Computed values

K2PtC6N6 in P-31m / AM05 / electron effective mass m* 3.36 m0
Fe4Ti3Si in Im-3m / PBEsol+DMFT / max. long-lived d moment (PM state) 0.059 μ_B / largest instantaneous d-electron local moment 1.642 μ_B / quasiparticle mass renormalization 1.275
La3TaS7 in Cmcm, +2% biaxial strain in the (001) plane / M06-2X / calculated band gap 4.42 eV
Pb2SrCaSe4 in P2/m / DFT-HSE06 / mass density 6.106 g/cm3 / mean nearest-neighbour distance 3.051 Å / lattice parameter a 7.524 Å / b 4.345 Å / cell length c 7.565 Å / β angle of the conventional unit cell 109.3 degrees
PbSn2ZnTe4 in Pmm2, at 1.5 GPa / DFT-PBEsol / volume per atom 28.8 Å³/atom
Hg6S2SeTe3 in P3m1 / DFT-r2SCAN (remark: doubtful) / volume per atom 31.4 Å³/atom
RhAs in Pnma / DFT-PBEsol / electronic DOS in a window of about ±0.2 eV centered on the Fermi energy 0.473 states/eV per atom
Zn3InGaSe6 in R3 / DFT-r2SCAN / hole effective mass (harmonic mean over directions) 0.404 m0
Pb2Al2O5 in Immm / DFT-PBEsol / ΔHf -1.81 eV per atom
Zn3Ge in Pmmn, on the lattice of Cu3Ge / BEEF-vdW / optical reflectivity at a wavelength of 589 nm 86.88 % / real part of the complex refractive index at 589 nm 2.022 / extinction coefficient at 589 nm 7.247 / real part of the complex refractive index at 193 nm 0.273 / extinction coefficient at 193 nm 2.266
Mg5RhAg in P4/mmm / DFT-r2SCAN / lattice parameter a 4.568 Å / cell length c 6.589 Å / mass density 4.014 g/cm3 / mean nearest-neighbour distance 2.763 Å
LiAgAlInS4 in I-4, +1.5% shear strain between [001] and [100] / DFT-r2SCAN / electron effective mass m* 0.30 m0
thortveitite-type In2Si2O7 / SevenNet-l3i5 (machine-learned potential) / volume per atom 12.4 Å³/atom [observed: volume 11.89 Å³/atom (300 K, diffraction)]
VPt2S2Se4 in P3m1, spins ferromagnetic / DFT (LDA) / electronic DOS in a window of about ±0.4 eV centered on the Fermi energy 0.412 states/eV per atom / spin polarisation in the vicinity of the Fermi level 48.54 % / largest on-site spin moment 1.194 μ_B
Ru3CuGa4 in R-3m / MS-PBEl / electronic DOS in a window of about ±0.2 eV centered on the Fermi energy 0.257 states/eV per atom
MgYIr4 in F-43m / DFT-r2SCAN / volume per atom 17.2 Å³/atom